Simulation summary

compound & symmetry & case & experiment & theory & volume [Å³/atom] \\
\hline
Ge2SbGaTe5 & P3m1 & +2.4% biaxial strain in the (0001) plane & - & rev-vdW-DF2 & 28.9 \\
γ-SnF2 & - & - & SnF2 (P212121): volume 18.11 Å³/atom (diffraction) & DFT (PBEsol) & 17.4 \\
Ti2MoNi & Fm-3m & - & - & DFT (PBEsol) & 14.0 \\
Al2NP & P3m1 & -1% biaxial strain in the (11-20) plane & - & DFT (PBE) & 15.1 \\
Co3PtSi4 & R3 & - & - & PET-OMat-S (machine-learned potential) & 11.8 \\
C11b WSi2 & - & -1% uniaxial strain along [001] & unstrained WSi2 (I4/mmm): volume 13.48 Å³/atom (diffraction) & PET-OMat-S (machine-learned potential) & 13.6 \\
hcp Sc & P6_3/mmc & at 6 GPa & Sc (P63/mmc) at ambient pressure: volume 24.81 Å³/atom (diffraction) & DFT (PBE) & 22.4 \\
Ag2Cu2Al & R3m & +1.2% uniaxial strain along [0001] & - & DFT (PBE) & 15.3 \\
NaBiSSe & I4_1md & -0.5% biaxial strain in the (110) plane & - & DFT (PBE) & 25.4 \\
WSnTe4 & P3m1 & - & - & r²SCAN+rVV10 & 29.4 \\
PtSiCSn & P3m1 & - & - & rev-vdW-DF2 & 16.3 \\
TaN & P6_3/mmc & - & volume 9.89 Å³/atom (diffraction) & DFT (PBEsol) & 10.4 \\